Computed values

2H-SnS2 (P-3m1), sheet, 2 layers; PBEsol+SOC; calculated electronic band gap: 1.4 eV; vs expt.: SnS2 (P-3m1): band gap 2.27 eV (monolayer)
monoclinic LiYO2 (P21/c), (010) surface, 6.1 Å film; HSE06@PBE; calculated electronic band gap: 4.3 eV
cubic TiCoBi(110) surface (F-43m), slab thickness = 10.5 Å; LDA; calculated electronic band gap: 0.2 eV
monoclinic Ge4S3Se5(100) surface (C2), slab thickness = 5.1 Å; PBE0@PBE; calculated electronic band gap: 3.0 eV
CrMoCN (P3m1); GGA-PBE (remark: doubtful); calculated electronic band gap: 0.0 eV
V2ClF2Br3, free-standing 2D crystal; HSE03; calculated electronic band gap: 2.2 eV
trigonal Ga2NAs(11-20) surface (P3m1), slab thickness = 3.6 Å; GGA-PBEsol; calculated electronic band gap: 2.0 eV
tetragonal thallium monosulfide (I4/mcm); HSE06@PBE; calculated electronic band gap: 1.2 eV; vs expt.: band gap 0.9 eV
rock-salt scandium monosulfide(110) surface (Fm-3m), slab thickness = 14.6 Å; BLYP; calculated electronic band gap: 0.0 eV; vs expt.: bulk ScS (Fm-3m): band gap 0 eV (metallic, no gap)
tetragonal Na2HgO2 (I4/mmm); HSE06@PBE; calculated electronic band gap: 3.2 eV
cubic Ag4Li3Zn (Im-3m); r²SCAN; calculated electronic band gap: 0.0 eV
tetragonal lead(II) oxide (PbO) (P4/nmm), free-standing 2D crystal, thickness of 4 layers; HSE; calculated electronic band gap: 2.3 eV; vs expt.: bulk PbO (tetragonal, P4/nmm): band gap 1.9 eV (indirect)